When rock-salt SnTe (space group Fm-3m) is calculated with GGA-PBEsol, the bulk modulus is 47 GPa. When it is measured, the bulk modulus is 43.5 GPa (cubic, 300 K).
We ran PET-OMat-S (machine-learned potential) on Sr2SnSbP2 (space group P4mm) and found that its bulk modulus is 40 GPa.
We ran GGA-PBEsol on monoclinic CSi2 (space group Cm, no. 8) and found that its bulk modulus is 143 GPa.
We ran GGA-PBEsol on CoNiAl2 (space group P4/mmm) and found that its bulk modulus is 177 GPa.
When CdHg5Se5S (space group Pm) is calculated with Stillinger-Weber (force field), the bulk modulus is 54 GPa.
We ran MACE-MPA-0 (machine-learned potential) on monoclinic Mg5HgSTeSe4 (space group Cm, no. 8) and found that its bulk modulus is 43 GPa.
We ran MACE-MPA-0+D3(BJ) (machine-learned potential) on orthorhombic CsRbAs2O4 (space group Pmc21, no. 26) and found that its bulk modulus is 19 GPa.
When rhombohedral cadmium gallate (CdGa2O4) (space group R3m, no. 160) is calculated with MACE-MPA-0 (machine-learned potential), the bulk modulus is 118 GPa.
When Ta8CoNi3 (space group P422) is calculated with PET-OMat-S (machine-learned potential), the bulk modulus is 206 GPa.
We ran LDA on rhombohedral SnBiSbTe4 (space group R3m, no. 160) and found that its bulk modulus is 43 GPa.
When tetragonal GeZrO4 (space group P4/nbm, no. 125) is calculated with SevenNet-0 (machine-learned potential), the bulk modulus is 223 GPa. As measured, GeZrO4 (I41/a) has a bulk modulus of 238 GPa.
We ran LDA on tetragonal Nb2Cr2CN (space group P4mm, no. 99) and found that its bulk modulus is 315 GPa.
We ran PET-MAD-S 1.6 (machine-learned potential) on InAlGaAs3 (space group C2221) and found that its bulk modulus is 63 GPa.
When MgCd2Zn3O6 (space group C2) is calculated with PBE+D3(BJ), the bulk modulus is 119 GPa.
We ran PET-OMat-S (machine-learned potential) on hexagonal Fe2SnGe (space group P-6m2, no. 187) and found that its bulk modulus is 98 GPa.
When monoclinic Pd3Pt3SiGe2 (space group Pm, no. 6) is calculated with PET-OMat-S (machine-learned potential), the bulk modulus is 162 GPa.
We ran GGA-PBE on monoclinic W2MoN3 (space group Cm, no. 8) and found that its bulk modulus is 360 GPa.
We ran r²SCAN on cubic scandium (Sc) (space group Fm-3m, no. 225) and found that its bulk modulus is 53 GPa. Experiment gives Sc (α, hcp, P63/mmc) a bulk modulus of 56.7 GPa (300 K).
When PdPtS2 (space group I4122) is calculated with MACE-MPA-0 (machine-learned potential), the bulk modulus is 108 GPa.
We ran MACE-MPA-0 (machine-learned potential) on cubic Cs3RbCl4 (space group Im-3m, no. 229) and found that its bulk modulus is 17 GPa.
We ran MACE-MPA-0 (machine-learned potential) on Ru2PtNi (space group P4mm) and found that its bulk modulus is 229 GPa.
When trigonal In6N5P (space group P3m1, no. 156) is calculated with PET-OMat-S (machine-learned potential), the bulk modulus is 102 GPa.
We ran PET-OMAD-S+D3(BJ) (machine-learned potential) on MgCd2ZnS4 (space group Cm) and found that its bulk modulus is 66 GPa.
When SnGe (space group F-43m) is calculated with GGA-PBE, the bulk modulus is 45 GPa.
We ran PET-MAD-S 1.6+D3(BJ) (machine-learned potential) on Cs2Pb2Br5Cl (space group I4/mmm) and found that its bulk modulus is 22 GPa.
When hexagonal Tl2VCS (space group P-6m2, no. 187) is calculated with PET-OMat-S (machine-learned potential), the bulk modulus is 62 GPa.
When rhombohedral Na2TaNbO6 (space group R3, no. 146) is calculated with r2SCAN+D3(BJ), the bulk modulus is 93 GPa.
We ran PBE+D3(BJ) on rhombohedral Sb2SSeTe (space group R3m, no. 160) and found that its bulk modulus is 41 GPa.
We ran PET-OMat-S (machine-learned potential) on monoclinic In5Al3Te8 (space group C2, no. 5) and found that its bulk modulus is 20 GPa.
When aluminum arsenide (AlAs) is calculated with GFN1-xTB (tight binding), the bulk modulus is 67 GPa. As measured, it has a bulk modulus of 74 GPa (X-ray diffraction in a diamond anvil cell).
We ran PET-MAD-S 1.6 (machine-learned potential) on monoclinic ScGa2Al3N6 (space group Cm, no. 8) and found that its bulk modulus is 187 GPa.
When PdPt2Au2Ag (space group Amm2) is calculated with PET-OMat-S (machine-learned potential), the bulk modulus is 163 GPa.